PdBi<sub>2</sub> (Cmce) | r2SCAN | formation enthalpy: -0.11 eV atom⁻¹
BaO<sub>2</sub>H<sub>2</sub>(O<sub>2</sub>) (C2/c) | r2SCAN | cell volume per atom: 11.1 Å³/atom
CeMg<sub>2</sub>Ni<sub>8</sub>B (R-3m) | r2SCAN | cell volume per atom: 12.3 Å³/atom
MnV<sub>2</sub>O<sub>6</sub> (C2) | HSE06 | calculated band gap E<sub>g</sub>: 3.19 eV [experiment: MnV2O6 (C2/m): band gap = 1.31 eV (powder, diffuse reflectance)]
LaAgOSe (R-3m) | r2SCAN | net spin moment: 0.00 Bohr magnetons per atom
KV<sub>2</sub>P<sub>2</sub> (I4/mmm) | r2SCAN | cell volume per atom: 20.9 Å³/atom
Cs2Sn4Se9 (P1) | r²SCAN+rVV10 | cell volume per atom: 32.6 Å³/atom
AlSbOF<sub>4</sub> (P2<sub>1</sub>) | r2SCAN | K<sub>0</sub>: 27 GPa
TlOBr (Pmmn) | r²SCAN+rVV10 | formation enthalpy: -0.73 eV atom⁻¹
MgBr2·2H2O (C2/m) | r²SCAN+D3 | cell volume per atom: 14.0 Å³/atom
MgV<sub>4</sub>O<sub>5</sub> (C2/m) | r2SCAN | formation enthalpy: -2.36 eV atom⁻¹
MgCrV<sub>2</sub>O<sub>6</sub> (R3) | r2SCAN | cell volume per atom: 9.8 Å³/atom
Cs4SnSeCl4 (P21/m) | HSE06 | calculated band gap E<sub>g</sub>: 2.42 eV
Dy2SiTe (Pm) | PBEsol | formation enthalpy: -1.10 eV atom⁻¹
NaNiFeO<sub>3</sub> (P2<sub>1</sub>/m) | r2SCAN | cell volume per atom: 10.0 Å³/atom
LiMoN2 (P63/mmc) | r2SCAN | cell volume per atom: 9.5 Å³/atom